Calculated properties

HSE06+D3 predicts that BCl3 (space group P63/m) has a lattice constant a of 6.255 Å, a lattice constant c of 6.827 Å, a density of 1.682 g/cm³, a mean distance to the nearest neighbour of 1.733 Å, a shortest distance from B to its first shell of neighbours of 1.733 Å and a longest distance from B to its first shell of neighbours of 1.733 Å. Measurements on BCl3 (P63/m) find a = 6.08, c = 6.55 Å (BCl3 type, 108 K). Measurements on BCl3 (hexagonal, P63) find a density of 1.8 g/cm³ (calculated from crystal structure). GGA-PBEsol gives Cu3Au-type PtNi3 a volume of 11.7 Å³ per atom. HSE gives Cs5AuO2Se (space group P4/mmm) a density of 4.750 g/cm³, a mean distance to the nearest neighbour of 2.738 Å, a lattice constant a of 5.914 Å, a lattice constant c of 9.720 Å and a mean distance from the Se site to its 12 nearest neighbours of 3.978 Å. HSE12s predicts that MnO2 (space group Pnnm) has a largest spin moment on one atom of 2.765 μB. In experiments on MnO2 (rutile, P42/mnm), the ordered moment is 2.34 μB (for Mn, neutron scattering).